Compound; Space group; System; experiment; Method; Remark; Result
NaBa₃SbO₆; R3̄c, #167; neutral point defect V_O, 44-atom cell; -; DD-PBE0; -; "calculated maximum bandgap in the neighbourhood of the Fermi energy 3.904 eV; calculated HOMO-LUMO energy gap ΔEHL 3.904 eV"
GaAl3P4; Pmm2; neutral Al-on-Ga antisite, under -0.75% of biaxial strain in the (100) plane ({110} on the underlying cubic axes), 32-atom cell; -; PBEsol+D3(BJ); -; "calculated maximum bandgap in the neighbourhood of the Fermi energy 1.399 eV; calculated HOMO-LUMO energy gap ΔEHL 1.399 eV"
Lu2Si2O7; C2/m; Cr substituting for Si, 1 in 6; undoped Lu2Si2O7 (C2/m): optical gap = 7.15 eV (10 K, exciton peak in synchrotron VUV luminescence excitation); HSE06; -; "calculated maximum bandgap in the neighbourhood of the Fermi energy 4.143 eV; calculated HOMO-LUMO energy gap ΔEHL 4.143 eV; net spin magnetic moment per cell 2 Bohr magnetons"
Sn3PtS5Se3; Pm; Cl substituting for S (site 1 of 5), 1 in 10; -; HSE06+D3(BJ); -; "calculated maximum bandgap in the neighbourhood of the Fermi energy 1.126 eV; calculated HOMO-LUMO energy gap ΔEHL 0.000 eV"
KScIn₂Br₆; R3, #146; point defect Cd_In (site 2 of 2), 1 in 6; -; HSE06; -; "calculated maximum bandgap in the neighbourhood of the Fermi energy 1.422 eV; calculated HOMO-LUMO energy gap ΔEHL 0.748 eV; net spin magnetic moment per cell 1 Bohr magnetons; maximum site-projected spin moment 0.344 Bohr magnetons"
BeCdGe2P4; I-4; Sn substituting for Ge (site 1 of 2), 1 in 10; -; HSE06; -; "calculated maximum bandgap in the neighbourhood of the Fermi energy 1.742 eV; calculated HOMO-LUMO energy gap ΔEHL 1.742 eV"
BaRh₂F₁₂; P1̄, #2; point defect O_F (site 2 of 6), 1 in 24; -; HSE06+D3(BJ); doubtful; calculated maximum bandgap in the neighbourhood of the Fermi energy 1.992 eV
SiGe; R3m, #160; neutral point defect Si_Ge (site 4 of 8), 48-atom cell; Si0.5Ge0.5 (alloy, amorphous): optical gap = 1.43 eV (film, hydrogenated a-Si,Ge:H, about 50 at.% Ge, magnetron sputtered, Tauc plot); GFN1-xTB (tight binding); -; "calculated maximum bandgap in the neighbourhood of the Fermi energy 0.306 eV; calculated HOMO-LUMO energy gap ΔEHL 0.306 eV"
NaIBr₂; P6₃/mmc, #194; point defect Te_Br, 1 in 16; -; r2SCAN; -; "calculated maximum bandgap in the neighbourhood of the Fermi energy 0.928 eV; calculated HOMO-LUMO energy gap ΔEHL 0.000 eV"
double perovskite Ca₂CoTeO₆; -; neutral point defect V_O (site 1 of 3), 40-atom cell; -; PBEsol; doubtful: the result may have an error that comes from the set-up or the analysis; calculated maximum bandgap in the neighbourhood of the Fermi energy 0.217 eV
K2PdSe2; Immm; neutral Se vacancy, 35-atom cell; -; DSH; -; "calculated maximum bandgap in the neighbourhood of the Fermi energy 1.562 eV; calculated HOMO-LUMO energy gap ΔEHL 1.562 eV"
YSc₄AlN₆; Pm, #6; neutral point defect Al_Sc (site 2 of 4), 24-atom cell; -; HISS; -; "calculated maximum bandgap in the neighbourhood of the Fermi energy 2.021 eV; calculated HOMO-LUMO energy gap ΔEHL 2.021 eV"
CaZnTeO₅; C2/c, #15; -; -; evGW0@r²SCAN; -; "calculated maximum bandgap in the neighbourhood of the Fermi energy 4.633 eV; calculated HOMO-LUMO energy gap ΔEHL 4.633 eV"
calcium carbide-III; -; -; -; HSE06; -; "calculated maximum bandgap in the neighbourhood of the Fermi energy 3.609 eV; calculated HOMO-LUMO energy gap ΔEHL 3.609 eV"
Ga₃BP₄; P4̄m2, #115; point defect Cd_Ga (site 2 of 2), 1 in 12; -; PBEsol; -; "calculated maximum bandgap in the neighbourhood of the Fermi energy 0.215 eV; calculated HOMO-LUMO energy gap ΔEHL 0.000 eV"
1T-platinum disulfide; P3̄m1, #164; -; band gap = 0.95 eV (layer-type structure); HISS; -; "calculated maximum bandgap in the neighbourhood of the Fermi energy 1.539 eV; calculated HOMO-LUMO energy gap ΔEHL 1.539 eV"